First-principles data

HSE06 gives LiBaSrCuO4 (Pmmm, #47) a theoretical density of 5.285 g/cm^3, a mean nearest-neighbor separation of 2.096 angstrom, a cell parameter a of 3.573 angstrom, a lattice parameter b of 5.567 angstrom, a lattice parameter c of 5.678 angstrom and an average distance between Sr and its 8 nearest neighbours of 2.637 angstrom.
r2SCAN gives dolomite-type BaB2TiO6 a theoretical density of 4.178 g/cm^3, a mean nearest-neighbor separation of 1.570 angstrom, a cell parameter a of 5.039 angstrom and a mean bond length between the Ti site and its 6 nearest neighbours of 1.951 angstrom. Measurements on BaB2TiO6 (R-3) find a = 5.021, c = 16.384 Å (diffraction).
r2SCAN predicts that Zr2Al (I4/mcm, #140) has a theoretical density of 5.513 g/cm^3, a mean nearest-neighbor separation of 2.852 angstrom, a cell parameter a of 6.832 angstrom, a lattice parameter c of 5.407 angstrom and a mean bond length between the Al site and its 10 nearest neighbours of 2.882 angstrom. In the lab, it shows a = 6.854, c = 5.501 Å (powder, X-ray diffraction). In the lab, Zr2Al (phase not stated) shows a density of 5.654 g/cm³ (X-ray density).
r2SCAN gives AlGa11 (Cm, #8) a theoretical density of 5.043 g/cm^3, a mean nearest-neighbor separation of 2.528 angstrom, a cell parameter a of 12.16 angstrom, a lattice parameter b of 6.978 angstrom, a lattice parameter c of 7.419 angstrom and a β angle of the conventional unit cell of 123.9 deg.
r²SCAN+D3(BJ) predicts that AgGaSSe (R3m, #160) has a theoretical density of 5.079 g/cm^3, a mean nearest-neighbor separation of 2.434 angstrom, a cell parameter a of 3.950 angstrom, a lattice parameter c of 41.91 angstrom and a mean bond length between the Ag site and its 4 nearest neighbours of 2.427 angstrom.
r2SCAN predicts that Sr2RuGaO6 (Fm-3m, #225) (remark: not the ground state) has a theoretical density of 6.177 g/cm^3, a mean nearest-neighbor separation of 2.108 angstrom, a cell parameter a of 7.804 angstrom and a mean bond length between the Ga site and its 6 nearest neighbours of 1.959 angstrom.
r2SCAN predicts that Al7NP3As3 (R3m) has a theoretical density of 3.089 g/cm^3, a mean nearest-neighbor separation of 2.294 angstrom, a cell parameter a of 3.837 angstrom, a lattice parameter c of 65.86 angstrom and an average distance from the Al site to the atoms in its nearest-neighbour shell of 2.351 angstrom.
r2SCAN predicts that TaO (tantalum(II) oxide) (R-3m, #166) has a theoretical density of 14.80 g/cm^3, a mean nearest-neighbor separation of 2.291 angstrom, a cell parameter a of 2.806 angstrom, a lattice parameter c of 9.721 angstrom and a mean bond length between the Ta site and its 6 nearest neighbours of 2.291 angstrom.
r²SCAN+D3(BJ) predicts that Te (tellurium) (Cmmm, #65) (remark: doubtful: the cell's symmetry or starting geometry may have kept it from a lower structure) has a theoretical density of 6.674 g/cm^3, a mean nearest-neighbor separation of 3.142 angstrom, a cell parameter a of 4.361 angstrom, a lattice parameter b of 4.634 angstrom, a lattice parameter c of 3.142 angstrom and an average distance from the Te site to the atoms in its nearest-neighbour shell of 3.142 angstrom. In the lab, Te (hexagonal-rhombohedral, P3121) shows a density of 6.24 g/cm³ (293 K).
r2SCAN gives SnSiGe4N8 (Pm, #6) a theoretical density of 5.175 g/cm^3, a mean nearest-neighbor separation of 1.819 angstrom, a cell parameter a of 7.994 angstrom, a lattice parameter b of 3.105 angstrom, a lattice parameter c of 8.108 angstrom and a β angle of the conventional unit cell of 118.9 deg.
r2SCAN predicts that Ag2GaTlO4 (P-3m1, #164) has a theoretical density of 8.221 g/cm^3, a mean nearest-neighbor separation of 2.091 angstrom, a cell parameter a of 3.181 angstrom, a lattice parameter c of 12.77 angstrom and a mean bond length between the Tl site and its 6 nearest neighbours of 2.235 angstrom.
r2SCAN predicts that Ti3In (P4/mmm, #123) has a theoretical density of 5.914 g/cm^3, a mean nearest-neighbor separation of 2.835 angstrom, a cell parameter a of 3.270 angstrom, a lattice parameter c of 6.786 angstrom and an average distance from the Ti site to the atoms in its nearest-neighbour shell of 2.953 angstrom.
r2SCAN gives GeSi5C6 (C222, #21) a theoretical density of 3.730 g/cm^3, a mean nearest-neighbor separation of 1.893 angstrom, a cell parameter a of 4.391 angstrom, a lattice parameter b of 13.17 angstrom, a lattice parameter c of 4.391 angstrom and a mean bond length between the Ge site and its 4 nearest neighbours of 1.964 angstrom.
HSE06 predicts that stannite Cu2CdSiTe4 (I-42m, #121) has a theoretical density of 5.713 g/cm^3, a mean nearest-neighbor separation of 2.592 angstrom, a cell parameter a of 6.163 angstrom, a lattice parameter c of 11.91 angstrom and an average distance between Te and its 4 nearest neighbours of 2.645 angstrom. Measurements on Cu2CdSiTe4 (I-42m) find a density of 5.8811 g/cm³ (tetragonal, calculated from X-ray cell) and a = 6.073 Å (tetragonal).
r2SCAN predicts that Pt2Co4AlGa5 (I4/mmm) has a theoretical density of 11.03 g/cm^3, a mean nearest-neighbor separation of 2.511 angstrom, a cell parameter a of 3.928 angstrom, a lattice parameter c of 19.55 angstrom and a mean bond length between the Pt site and its 14 nearest neighbours of 2.836 angstrom.
r2SCAN gives Mg3PCl3 (Pm-3m) a theoretical density of 2.481 g/cm^3, a mean nearest-neighbor separation of 2.601 angstrom, a cell parameter a of 5.201 angstrom and a mean bond length between the Mg site and its 6 nearest neighbours of 2.601 angstrom.
r2SCAN gives Ti2CoNi3Al6 (I4mm, #107) a theoretical density of 5.214 g/cm^3, a mean nearest-neighbor separation of 2.524 angstrom, a cell parameter a of 4.013 angstrom, a lattice parameter c of 19.48 angstrom, an average distance between Ni and its 8 nearest neighbours of 2.473 angstrom and an average distance between Co and its 8 nearest neighbours of 2.466 angstrom.
PBEsol gives Cd2SO (Cm, #8) a theoretical density of 5.706 g/cm^3, a mean nearest-neighbor separation of 2.286 angstrom, a cell parameter a of 13.77 angstrom, a lattice parameter b of 3.936 angstrom, a lattice parameter c of 6.605 angstrom and a β angle of the conventional unit cell of 117.5 deg.
r2SCAN gives ZrTiSi (Ima2) a theoretical density of 5.288 g/cm^3, a mean nearest-neighbor separation of 2.665 angstrom, a cell parameter a of 5.121 angstrom, a lattice parameter b of 6.413 angstrom, a lattice parameter c of 6.394 angstrom and a mean bond length between the Ti site and its 4 nearest neighbours of 2.720 angstrom.
r2SCAN gives Ta2Ti2CN (P-3m1, #164) a theoretical density of 10.21 g/cm^3, a mean nearest-neighbor separation of 2.145 angstrom, a cell parameter a of 3.056 angstrom, a lattice parameter c of 9.722 angstrom and a mean bond length between the Ti site and its 3 nearest neighbours of 2.114 angstrom.
PBEsol predicts that Al2CrN3 (C2/m, #12) has a theoretical density of 4.869 g/cm^3, a mean nearest-neighbor separation of 2.026 angstrom, a cell parameter a of 12.62 angstrom, a lattice parameter b of 2.888 angstrom, a lattice parameter c of 2.841 angstrom and a β angle of the conventional unit cell of 103.0 deg.
r2SCAN gives Ag2UO4 (I4/mmm, #139) a theoretical density of 7.986 g/cm^3, a mean nearest-neighbor separation of 2.067 angstrom, a cell parameter a of 4.400 angstrom, a lattice parameter c of 11.12 angstrom and a mean bond length between the Ag site and its 9 nearest neighbours of 2.795 angstrom.
r2SCAN predicts that In4BiN3 (P-43m) has a theoretical density of 7.339 g/cm^3, a mean nearest-neighbor separation of 2.318 angstrom, a cell parameter a of 5.437 angstrom, an average distance between N and its 4 nearest neighbours of 2.265 angstrom and an average distance between Bi and its 4 nearest neighbours of 2.686 angstrom.
r2SCAN gives Cs2RuCl6 (caesium hexachlororuthenate(IV)) (Fm-3m, #225) a theoretical density of 3.534 g/cm^3, a mean nearest-neighbor separation of 2.632 angstrom, a cell parameter a of 10.29 angstrom and an average nearest-neighbor distance for chlorine atoms of 2.343 angstrom.
r2SCAN predicts that SrSn2Br5Cl (Cm) has a theoretical density of 4.094 g/cm^3, a mean nearest-neighbor separation of 2.909 angstrom, a cell parameter a of 18.09 angstrom, a lattice parameter b of 4.477 angstrom, a lattice parameter c of 7.621 angstrom and a β angle of the conventional unit cell of 92.14 deg.
r2SCAN gives Hf3Ru2Au (P4/mmm, #123) a theoretical density of 14.57 g/cm^3, a mean nearest-neighbor separation of 2.822 angstrom, a cell parameter a of 3.223 angstrom, a lattice parameter c of 10.25 angstrom and a mean bond length between the Au site and its 8 nearest neighbours of 2.948 angstrom.
r2SCAN gives Be3CdTe4 (Cm, #8) a theoretical density of 5.253 g/cm^3, a mean nearest-neighbor separation of 2.504 angstrom, a cell parameter a of 15.48 angstrom, a lattice parameter b of 4.124 angstrom, a lattice parameter c of 7.230 angstrom and a β angle of the conventional unit cell of 117.1 deg.
r2SCAN predicts that LaYPt2B2N2 (P4mm, #99) has a theoretical density of 10.03 g/cm^3, a mean nearest-neighbor separation of 1.887 angstrom, a cell parameter a of 3.784 angstrom, a lattice parameter c of 7.723 angstrom and a mean bond length between the Pt site and its 4 nearest neighbours of 2.292 angstrom.
r2SCAN predicts that MgWSe4 (P2/c) has a theoretical density of 6.114 g/cm^3, a mean nearest-neighbor separation of 2.459 angstrom, a cell parameter a of 5.932 angstrom, a lattice parameter b of 7.599 angstrom, a lattice parameter c of 6.316 angstrom and a β angle of the conventional unit cell of 90.62 deg.
HSE06 gives KLiS (P4/nmm, #129) a theoretical density of 2.002 g/cm^3, a mean nearest-neighbor separation of 2.744 angstrom, a cell parameter a of 4.311 angstrom, a lattice parameter c of 6.971 angstrom and a mean bond length between the K site and its 9 nearest neighbours of 3.223 angstrom. Measurements on KLiS (P4/nmm) find a = 4.318, c = 6.962 Å (X-ray diffraction).
r2SCAN gives ZrNbC2 (R3m, #160) a theoretical density of 6.968 g/cm^3, a mean nearest-neighbor separation of 2.282 angstrom, a cell parameter a of 3.206 angstrom, a lattice parameter c of 16.71 angstrom and a mean bond length between the Zr site and its 6 nearest neighbours of 2.345 angstrom.
r2SCAN predicts that SrLaFe2O6 (Fm-3m, #225) has a theoretical density of 6.276 g/cm^3, a mean nearest-neighbor separation of 2.089 angstrom, a cell parameter a of 7.717 angstrom, an average distance between Sr and its 12 nearest neighbours of 2.728 angstrom and an average distance between La and its 12 nearest neighbours of 2.728 angstrom.